## PdPtSb2Se2 (Pca21), (010) face
r²SCAN+rVV10 results
work function Φ: 5.40 eV

## zinc beryllium telluride (ZnBe4Te5) (I-4)
DFT-r2SCAN results
crystallographic density Dx: 5.17 g/cc
cohesion energy: 3.28 eV/atom

## hafnium silver mercury nitride (Hf4AgHg2N2) (P2/m)
DFT-r2SCAN results
K0: 144 GPa

## Y8O10(O2)F2 (Cm)
DFT-HSE06 results
calculated minimum direct band gap: 6.02 eV

## Tl2MgO4 (Fd-3m), (310) surface
DFT-r2SCAN results
γ_surf: 0.88 J m⁻²

## ScIn4O5(OH)Cl4 (P21/m)
optB86b-vdW results
calculated minimum direct band gap: 0.54 eV

## La6Sc4Ga3Al2BO24 (I-4), pH: 7
a Pourbaix diagram (r²SCAN, with tabulated energies of ions and oxides) results
aqueous decomposition free energy ΔG_pbx at 1.23 V and pH 7: 0.12 eV/atom
proportion of atoms other than O and H forming aqueous or gaseous species at 1.23 V and pH 7: 44 %
PBR based on oxygen-containing solid products (pH 7, 1.23 V): 0.6

## rubidium scandium sulfide (RbSc4S6) (P21/m)
DFT-r2SCAN results
K0: 42 GPa

## VCrP (Pnma)
r²SCAN+rVV10 results
K0: 185 GPa

## lithium magnesium gallium oxide (LiMgGaO3) (Cmc21)
r²SCAN+rVV10 results
formation energy: -2.44 eV/atom

## PtAl3 (Cmcm), (041) surface
DFT-r2SCAN results
γ_surf: 1.25 J m⁻²

## Lu3SeS (P4/nmm)
r²SCAN+D4 results
remark: the magnetic order is undecided
magnetic moment per atom: 0.07 μ_B/atom